Simulation summary

DFT-LDA gives Rb₂CuCl₂Br₂(001) [Cmce, #64] (slab thickness = 7.1 Å) a maximum local spin moment of 0.435 μB.
r²SCAN predicts that VW₃O₈ [Immm, #71] has an E_form of -2.2 eV atom⁻¹.
HISS gives a (101̄0) slab of Ni₆Zn₂Ge (approximately 12 Å thick, indexed in the ordered unit cell, with Pd on the outermost Ni sites) a calculated VBM–CBM gap of 0.0 eV.
r2SCAN+rVV10 predicts that neutral W on the Mo site (W_Mo) (site 1 of 2) in W₂Mo₂Se₃Te₅ [P3m1, #156] (36-atom supercell) has a mean radial displacement of the defect's first coordination shell (positive outward) of -0.001 Å and a largest displacement of a host atom of 0.010 Å.
AM05 predicts that a Co-on-Al substitution (Co_Al) (4-fold site) in brownmillerite-type C2A (site fraction 1/8) has a net spin magnetic moment per cell of 4 μB and a maximum local spin moment of 2.785 μB.
r²SCAN predicts that a neutral In monovacancy (V_In) (10-fold site) in Pd₁₁Au₄In₉ [Cmmm, #65] (48-atom supercell) has a N(E) within ~0.4 eV of EF of 0.345 states/eV per atom.
HISS predicts that Y₄AlSe₂(110) [Cmcm, #63] (slab thickness = 7.6 Å) (remark: doubtful: it includes the strain energy of another functional's geometry) has an E_surf of 1.1 J m-2.
r²SCAN gives a vanadium-on-Mo substitution in wolframite-type magnesium molybdate [P2/c, #13] (site fraction 1/4) a calculated largest eigenvalue gap in the neighborhood of the Fermi level of 2.508 eV and a calculated energy of the lowest unoccupied state relative to the highest occupied state of 0.000 eV. Experiment gives undoped MgMoO4 (C2/m) a band gap of 4.97 eV (single crystal, optical absorption edge).
r²SCAN predicts that Cu substituting for Ta in TaSi2 [P3212] (1 in 9) has a substitutional energy of 3.4 eV.
vdW-DF2 predicts that neutral Te on the I site (Te_I) in Ga₂Te₂BrI [Cm, #8] (relative to the pure elements, supercell of 36 atoms) (remark: doubtful: it includes the strain energy of another functional's geometry) has a formation energy of 1.5 eV.
r2SCAN+SOC gives a P-on-Sb substitution (P_Sb) in V₆GeSb [Pm3̄, #200] (site fraction 1/4) a substitutional energy of -1.8 eV.
HLE17 predicts that an isolated sheet of ZrPt₂Se₄Te₂ [Cm, #8] (N = 2 layers) (remark: doubtful) has an electron work function of 6.3 eV.
mBEEF gives B₅N₄P(100) [I4̄, #82] (slab thickness = 12.1 Å) an E_vac − E_VBM of 5.5 eV.
BEEF-vdW gives HfSSe [Cm] (remark: doubtful: it includes the strain energy of another functional's geometry) an E_form of -1.5 eV atom⁻¹.
GGA-PBEsol predicts that the (110) surface of TiRu3RhAl3 [P4mm] (8.5 Å film) has an electron work function of 4.7 eV.
r²SCAN gives the (100) surface of NiSeO3 [Pnma] (11.7 Å film) (remark: not the ground state) an E_surf of 0.7 J m-2.
GGA-PBEsol predicts that ordered Mg₀.₅Zn₀.₅Se [Cm, #8] has a calculated largest eigenvalue gap in the neighborhood of the Fermi level of 1.692 eV and a calculated energy of the lowest unoccupied state relative to the highest occupied state of 1.692 eV.
r2SCAN+D3(BJ) predicts that Ir₂AuZn₃ [P2/m, #10] has a calculated VBM–CBM gap of 0.0 eV.
HSE gives the (100) surface of Sc4CNO2 [I4/mmm] (6.7 Å film) a calculated VBM–CBM gap of 0.0 eV.
r²SCAN gives an In-on-Sn substitution (In_Sn) in CaPb₂SnTe₄ [P2/m, #10] (site fraction 1/4) a calculated largest eigenvalue gap in the neighborhood of the Fermi level of 0.339 eV and a calculated energy of the lowest unoccupied state relative to the highest occupied state of 0.000 eV.
r²SCAN gives AgCu₄(001) [C2/m, #12] (slab thickness = 12.4 Å) an E_surf of 1.7 J m-2.
r²SCAN gives V₆Au(101̄0) [R3̄, #148] (slab thickness = 12.9 Å) an E_surf of 2.5 J m-2.
GGA-PBEsol gives a Ti-on-Zr substitution (Ti_Zr) in ZrNb₃C₂N₂ [P4/mmm, #123] (site fraction 1/4) a N(E) within ~0.4 eV of EF of 0.388 states/eV per atom.
GGA-PBEsol gives an In-on-Si substitution (In_Si) in Mo₄C₃Si [Pmm2, #25] (site fraction 1/4) a substitutional energy of 4.5 eV.